DFT results

formula & space group & system & theory & mean atomic volume [Å3/atom] & lab value \\
\hline
scandium hafnium oxide (Sc$_{2}$Hf$_{2}$O$_{7}$) & C2/m, monoclinic & - & HSE06 & 14.5 & - \\
CoB (cobalt monoboride) & Pnma, orthorhombic & +1.5% biaxial strain in the (010) plane & MACE-MPA-0 (machine-learned potential) & 7.9 & unstrained CoB (Pnma): volume = 7.86 Å³/atom (diffraction) \\
TiNa$_{2}$TeO$_{6}$ & R3, rhombohedral & - & PBEsol & 12.5 & - \\
WOCl4 & I4 & - & r2SCAN+rVV10 & 23.1 & volume = 23.94 Å³/atom (diffraction) \\
In$_{6}$P$_{3}$AsSb$_{2}$ & P3m1, trigonal & - & PET-OMAD-S (machine-learned potential) & 28.8 & - \\
copper rhodium sulfide (CuRhS$_{2}$) & P$\bar{3}$m1, trigonal & - & PET-OMat-S (machine-learned potential) & 15.3 & - \\
zirconium vanadium boride (ZrVB$_{4}$) & Immm, orthorhombic & - & r2SCAN & 9.1 & - \\
iron nickel zinc nitride (Fe$_{2}$NiZnN) & P4/mmm, tetragonal & - & PBEsol & 10.3 & - \\
wurtzite BAs & P63mc & -4.5% uniaxial strain along [0001] & GFN1-xTB (tight binding) & 12.6 & unstrained BAs (F-43m): volume = 13.63 Å³/atom (diffraction) \\
Sn$_{4}$Sr$_{2}$Sb$_{3}$As & Cm, monoclinic & - & PET-OMAD-S (machine-learned potential) & 30.4 & - \\
Si$_{7}$C & P$\bar{4}$m2, tetragonal & -0.8% biaxial strain in the (110) plane & PBEsol & 17.1 & - \\
potassium tantalum niobium oxide (K$_{2}$TaNbO$_{6}$) & Imm2, orthorhombic & - & MACE-MPA-0 (machine-learned potential) & 13.4 & - \\
Al$_{3}$GaAs$_{3}$Sb & Cm, monoclinic & -0.5% biaxial strain in the (100) plane & SevenNet-l3i5 (machine-learned potential) & 25.0 & - \\
In$_{4}$SbAsBi$_{2}$ & I$\bar{4}$, tetragonal & - & MACE-MPA-0 (machine-learned potential) & 36.1 & - \\
Ni-Pb compound Ni$_{3}$Pb & P6$_{3}$/mmc, hexagonal & - & LDA & 12.8 & - \\
Zr-In compound Zr$_{5}$In$_{3}$ & Cmmm, orthorhombic & - & optPBE-vdW & 22.6 & - \\
PbSnCd$_{2}$PSb$_{3}$ & P1, triclinic & - & HSEsol+SOC & 31.8 & - \\
zirconium tin carbide (ZrSn$_{2}$C$_{3}$) & Imm2, orthorhombic & - & PET-OMat-S (machine-learned potential) & 16.6 & - \\
LaTe2 & C2/m & +1.5% uniaxial strain along [100] & PBEsol & 35.6 & unstrained LaTe2 (P4/nmm): volume = 31.74 Å³/atom (diffraction) \\
sodium aluminum lead oxide (NaAlPb$_{2}$O$_{6}$) & R3, rhombohedral & - & MACE-MPA-0+D3(BJ) (machine-learned potential) & 12.5 & - \\
TiPtS3Se & P3m1 & +0.8% biaxial strain in the (0001) plane & r2SCAN+D3(BJ) & 20.0 & - \\
Pd$_{6}$Te$_{3}$Se & R3, rhombohedral & - & r2SCAN & 20.9 & - \\
CdSrBaB$_{2}$O$_{6}$ & Cm, monoclinic & - & PBEsol & 12.8 & - \\
sodium strontium tin telluride (Na$_{2}$SrSnTe$_{4}$) & I$\bar{4}$2m, tetragonal & - & HSE12s & 32.5 & - \\